First-principles data

r²SCAN predicts that ordered CdTe₀.₈S₀.₂ (space group P3m1, trigonal) has a r2SCAN high-frequency relative permittivity of 7.08.
r²SCAN predicts that HfCu₂Tl₂S₄ (space group C2/m, monoclinic) has a cell volume per atom of 21.1 A^3/atom.
Experimentally, Ba2FeWO6 (Fm-3m) has a volume of 13.46 Å³/atom (diffraction). r²SCAN predicts that Ba2FeWO6 (space group Fm-3m) has a cell volume per atom of 13.2 A^3/atom.
Boltzmann equation in r²SCAN+U gives spinel Ni₂GeO₄ (temperature: 300, grain: 1) an average frequency-normalised phonon broadening at 300 K from r2SCAN+U Boltzmann transport calculations of 0.93 % and a relative contribution of phonon coherences to the lattice thermal conductivity at 300 K (BTE, r2SCAN+U) of 1.49 %.
G0W0@r²SCAN gives HgAg₂GeSeS₃ (space group Pmn2₁, orthorhombic) (start: r²SCAN, carriers: electrons) a G0W0 electron effective mass along the lightest direction of 0.14 m₀, a G0W0 electron effective mass along the heaviest direction of 0.14 m₀, an assured G0W0 electron DOS effective mass of 0.13 m₀, a G0W0 Fermi surface complexity factor for electrons of 0.9 and an assured G₀W₀ conduction-band complexity factor of 0.9.
r²SCAN+rVV10 predicts that the (102) surface of AgInSeS (space group I212121) has a surface energy per unit area of 0.54 J m⁻².
r²SCAN gives scheelite-type RbTcO4 (space group I41/a) a shear elastic modulus of 10 GPa and a Young's modulus of 26 GPa.
r²SCAN gives GaV₅C₂ (space group Immm, orthorhombic) (wavelength: 633, thickness: 10) a minimum principal-axis plasma energy ħω_p,min of 2.48 eV, an E_p,mid/E_p,max of the three principal plasma energies of 0.97, a reflectance R at λ = 633 nm of 55 %, a negative of the ratio of the real to the imaginary part of the permittivity at 633 nm of 0.00, a CIELAB lightness of 78 and a colour coordinate a* of 1.
r²SCAN predicts that HgAuSeF (space group Pmma) has a net magnetic moment μ of 0.00 μB/atom.
HSE predicts that ZnCa₄O₅ (space group I4, tetragonal) has a computed min. direct gap of 4.92 eV.
AMSET without the carriers' screening of phonons (r²SCAN's bands fitted to HSE06's, with spin-orbit coupling) gives ordered MgSe₀.₂S₀.₈ (space group I4/mmm, tetragonal) a μ_n at 600 K from AMSET of 21 cm² V⁻¹ s⁻¹, an AMSET power factor at 600 K and optimal electron doping of 6.0 μW/(cm K²), a S (AMSET, n_e = 10¹⁹ cm⁻³, T = 600 K) of -316 μV/K, a maximum n-type thermoelectric figure of merit at 600 K for an assumed κ_L of 0.26, a μ_e (AMSET, 600 K, second-best axis) of 22 cm² V⁻¹ s⁻¹ and a polar optical phonon scattering rate of electrons in the pure crystal at 600 K of 228.9 per ps.
r²SCAN+rVV10, Reuss's bound at 300 K gives wurtzite-stannite MgCu₂SiS₄ a bulk modulus in the Reuss approximation at 300 K using r²SCAN with van der Waals corrections of 79.5 GPa.
r²SCAN predicts that Ru₃Ta (space group P6̄m2, hexagonal) has a shear elastic modulus of 60 GPa and a Young's modulus of 169 GPa.
r²SCAN gives Cr₄CaC₄ (space group I4/m, tetragonal) a shear elastic modulus of 99 GPa and a Young's modulus of 253 GPa.
anisotropic Eliashberg theory in r²SCAN predicts that CoNb₄Si (space group P4/mcc, tetragonal) has a T_c (anisotropic Eliashberg, r2SCAN, any SOC correction included) of 6.7 K.
r²SCAN+rVV10 predicts that BeZn₂O₃ (space group Imm2, orthorhombic) has a maximum acousto-optic figure of merit M_2 for longitudinal waves of 0.69 10⁻¹⁵ s³/kg, a max. Brillouin FOM (n⁷p²/ρv) of 11.4 10⁻⁹ m² s/kg, a pressure coefficient of the mean refractive index of -1.05 10⁻³ per GPa and a max. stress optical coefficient (SOC) of 3.40 per TPa.
the bands' velocities (r²SCAN, with PBEsol's spin-orbit correction) gives SnMg₃Y₄ (space group Im3̄m, cubic) (spin-orbit: if heavy) a bare plasma frequency from the r2SCAN functional, after any correction for spin-orbit effects of 3.49 eV.
r²SCAN, with independent particles predicts that GaPdY (space group Pnma, orthorhombic) has a k (film, λ = 193 nm) of 1.64 and a n (film, λ = 193 nm) of 1.38.
r²SCAN+rVV10 gives SnCaI₄ (space group C2/m, monoclinic) a lattice thermal conductivity κ_a at 300 K from r2SCAN BTE calculations of 0.57 W/(m K), a lattice thermal conductivity along the b axis at 300 K (BTE, r2SCAN) of 1.49 W/(m K), a r2SCAN BTE lattice thermal conductivity along c at 300 K of 1.18 W/(m K), a phonon mean free path at which the normalized cumulative κ_L reaches 0.5 (BTE with r2SCAN, T = 300 K) of 11.3 nm, a Tr(κ_L)/3 of the isotopically pure material at 300 K (BTE, r2SCAN functional) of 1.03 W/(m K) and a four-phonon contribution to the total scattering rate of heat-carrying phonons at 300 K (BTE, r2SCAN) of 16.8 %.
r²SCAN+rVV10 predicts that gamma-AlBaF₅ has a net magnetic moment μ of 0.00 μB/atom.
HSE predicts that La₂LiSbO₆ (space group P2₁/c, monoclinic) has a ΔE_f of -2.70 eV atom⁻¹.
r²SCAN predicts that BiYO₃ (space group R3c, rhombohedral) has a largest eigenvalue of κ_lat (r2SCAN, phonon BTE, T = 300 K) of 3.45 W/(m K).
r²SCAN gives Si₂Se (space group Cmcm, orthorhombic) a mass per unit volume of 3.17 g/cm3, an energy above the convex hull of competing phases of 56 meV atom⁻¹ and a cohesive energy E_c of 4.16 eV atom⁻¹.
r²SCAN gives a (021)-oriented Rb₂Te₂ surface (space group Pbam, orthorhombic) a surface energy per unit area of 0.22 J m⁻².